Calculated properties

* AuGeSc (P4/nmm): PBEsol cell volume per atom 21.2 Å³/atom [measured: AuGeSc (P63mc): volume 18.34 Å³/atom (diffraction)]
* ordered Cd<sub>0.5</sub>Hg<sub>0.5</sub>Te (P3m1), uniaxial [11-20] strain of +0.5%: Stillinger-Weber (force field) (remark: without LO-TO splitting) highest Γ-point phonon frequency 198 cm^-1
* CO<sub>4</sub>Si (P2<sub>1</sub>), under biaxial strain of +1.6% in the (010) plane: LDA strain energy 2.994 meV/atom, average in-plane stress (tensile positive) 3.003 GPa
* titanium nitride, keeping the VN lattice: PBEsol D(E) averaged from about 0.2 eV below to about 0.2 eV above E<sub>F</sub> 0.359 states/eV per atom, Fermi-surface average of v<sub>F</sub> 7.975 10⁵ m/s, G<sub>H</sub> 255.5 GPa, E<sub>VRH</sub> 642.9 GPa, C<sub>11</sub> 975.2 GPa, C<sub>12</sub> 176.8 GPa [measured: unstrained TiN (Fm-3m): Young's modulus 340 GPa; unstrained TiN (cubic, Fm-3m): shear modulus 192 GPa, C11 625 GPa, C12 165 GPa]
* TiTaRuCu (F-43m): PET-OMAD-S (machine-learned potential) ΔH<sub>f</sub> -0.17 eV/atom
* Au<sub>5</sub>Ba (P6/mmm): PBEsol+SOC (remark: doubtful: the k-mesh, or the interpolation on it, may be too coarse) D(E) averaged from about 0.2 eV below to about 0.2 eV above E<sub>F</sub> 0.462 states/eV per atom
* ordered Ga<sub>0.5</sub>Al<sub>0.5</sub>P<sub>0.5</sub>Sb<sub>0.5</sub> (R3m), -2.25% equibiaxial strain in (0001), other strain components zero: LDA (remark: doubtful) D(E) averaged from about 0.2 eV below to about 0.2 eV above E<sub>F</sub> 0.036 states/eV per atom
* Al<sub>2</sub>GaN<sub>3</sub> (Cmc2<sub>1</sub>), shear strain of +4.5% between the [010] and [100] directions: PBE+D3 calculated smallest direct gap 3.466 eV [measured: Al2GaN3 (alloy, P63mc): band gap 4.87 eV (film, optical transmittance and reflectance)]
* ordered Ge<sub>0.5</sub>Si<sub>0.5</sub>O<sub>2</sub> (P321), under biaxial strain of -2% in the (0001) plane: PBEsol cell volume per atom 16.2 Å³/atom
* FeMnTe<sub>2</sub> (P-3m1), under biaxial strain of +0.5% in the (0001) plane: PBEsol lattice parameter along the a axis 4.090 angstrom, lattice parameter c 5.192 angstrom, theoretical density 8.078 g cm⁻³, mean nearest-neighbour (NN) spacing 2.616 angstrom, minimum distance from Mn to its nearest neighbors 2.596 angstrom, maximum distance from Mn to its first-shell neighbors 2.757 angstrom
* α-LiFeO2-type lithium indium oxide: PBE+D3 (remark: without LO-TO splitting) highest Γ-point phonon frequency 533 cm^-1
* Cl<sub>6</sub>HfPt (P312), at a pressure of 3 GPa: r2SCAN+rVV10 D(E) averaged from about 0.2 eV below to about 0.2 eV above E<sub>F</sub> 0.815 states/eV per atom
* Ga<sub>4</sub>Se<sub>7</sub>Sn (Pc), uniaxial [001] strain of -1%: PBEsol (remark: doubtful) directional harmonic mean hole mass ⟨1/m<sub>h</sub>*⟩⁻¹ 1.476 m_0
* ordered Sc<sub>0.25</sub>In<sub>0.25</sub>Al<sub>0.5</sub>N (P2/m): PET-MAD-S 1.6 (machine-learned potential) bulk modulus B<sub>0</sub> 227 GPa
* MoN<sub>2</sub>Nb (Pmm2), keeping the WMoN<sub>2</sub> lattice: PBEsol D(E) averaged from about 0.2 eV below to about 0.2 eV above E<sub>F</sub> 0.380 states/eV per atom
* fcc tin: RPBE+SOC D(E) averaged from about 0.2 eV below to about 0.2 eV above E<sub>F</sub> 0.528 states/eV per atom, Fermi-surface average of v<sub>F</sub> 14.89 10⁵ m/s
* O<sub>5</sub>SbTa (Pm), under biaxial strain of -0.8% in the (100) plane: LDA strain energy 1.694 meV/atom, average in-plane stress (tensile positive) -2.154 GPa
* SnSi2 (I4/mmm): PBE D(E<sub>F</sub>) 0.473 states/eV per atom, ΔE relative to C2/m 277.7 meV/atom
* SnSiGe2O8 (P-1): MS2 calculated band gap 2.28 eV
* As<sub>7</sub>Ga<sub>5</sub>In<sub>2</sub> (P1), under biaxial strain of -2.4% in the (100) plane: r2SCAN lattice parameter along the a axis 3.996 angstrom, b-axis length 9.279 angstrom, lattice parameter c 9.786 angstrom, theoretical density 5.565 g cm⁻³, mean nearest-neighbour (NN) spacing 2.448 angstrom, minimum distance from As to its nearest neighbors 2.406 angstrom
* ordered WS<sub>1.5</sub>Se<sub>0.5</sub> (P3m1): MACE-MPA-0+D3(BJ) (machine-learned potential) cell volume per atom 18.5 Å³/atom
* MgHg4S5 (I-4m2): MACE-MPA-0 (machine-learned potential) C<sub>44</sub> 24.62 GPa, Poisson's ratio (Voigt–Reuss–Hill average) 0.356, polycrystalline longitudinal sound velocity 3.352 km s⁻¹, transverse elastic wave velocity in the polycrystal 1.585 km s⁻¹, Debye temperature Θ<sub>D</sub> from the average sound velocity 178.5 K
* IrPt3Si4 (Pm), -3% uniaxial strain along [001]: PBEsol D(E) averaged from about 0.2 eV below to about 0.2 eV above E<sub>F</sub> 0.215 states/eV per atom, strain energy 9.626 meV/atom, longitudinal stress in uniaxial tension (+) or compression (−) -6.855 GPa
* monoclinic LiYO2 (P21/c), -1.2% biaxial strain in the (001) plane: vdW-DF-cx calculated smallest direct gap 4.227 eV